Simulation summary

Within RPBE, LaAs in P63/mmc, No. 194 (starting prototype: NiAs) is found to have a ΔEf of -1.37 eV per atom. Experimentally, LaAs (NaCl structure, Fm-3m) has a formation enthalpy of -73 kcal/mol.
Within DFT (PBE), LiSbZr2O6 in P4/mmm, No. 123 is found to have a ρ of 4.847 g/cm3, an average distance from each atom to its closest neighbor of 2.218 Å, a lattice parameter a of 4.100 Å, a unit cell dimension c of 8.297 Å and an average nearest-neighbor distance at the 20-coordinate Li site of 3.250 Å.
Within DFT (PBE), Ru5Rh in P-3m1 is found to have a D(E) averaged from about 0.4 eV below to about 0.4 eV above EF of 0.944 states/eV per atom.
KMnV2O7 in P2/c, No. 13 was studied in PBE+U, where its lattice parameter a equals 8.192 Å, its b equals 5.067 Å, its unit cell dimension c equals 6.994 Å and its ∠(a, c) of the conventional cell equals 101.0 degrees.
ZrSiO4 in Cmmm was studied in DFT (PBE), where its lattice parameter a equals 6.414 Å, its b equals 6.613 Å, its unit cell dimension c equals 2.983 Å, its ρ equals 4.812 g/cm3 and its average distance from each atom to its closest neighbor equals 1.867 Å. Experiment gives ZrSiO4 (zircon, I41/amd) a density of 4.7 g/cm³ (298 K).
Y2Zn17 in R-3m, No. 166 (+1.2% [0001] uniaxial strain) was studied in DFT (LDA), where its D(E) averaged from about 0.4 eV below to about 0.4 eV above EF equals 0.232 states/eV per atom.
Within PET-OMat-S (machine-learned potential), Fe2CoPt5Ni2 in P4mm, No. 99 (remark: without LO-TO splitting) is found to have a top zone-centre optical mode of 246 cm^-1.
Within DFT (PBEsol), GaAs ((110) in-plane biaxial strain of +2%, no out-of-plane cell relaxation) is found to have an average distance from each atom to its closest neighbor of 2.476 Å, a minimum first-shell coordination distance d_min of Ga of 2.476 Å and a maximum distance from Ga to its first-shell neighbors of 2.492 Å.
KCuH3 in I4/mcm (-1.5% biaxial strain in the (001) plane) was studied in DFT (PBE), where its elastic strain energy equals 1.047 meV atom⁻¹ and its average in-plane normal stress (+ tensile, − compressive) equals -0.735 GPa.
Sb2S3 in R-3m, No. 166 was studied in vdW-DF-cx, where its V/N equals 24.2 Å^3/atom. When Sb2S3 (Pnma) is measured, the volume is 24.25 Å³/atom (173 K, diffraction).
Within DFT (PBE), a nanosheet of GeSnSe4 (in-plane strain: +1.6%, biaxial) is found to have an IP of 5.96 eV.
WRe2SnTe8 in Pm, No. 6 was studied in DFT (r2SCAN), where its D(E) averaged from about 0.4 eV below to about 0.4 eV above EF equals 0.580 states/eV per atom.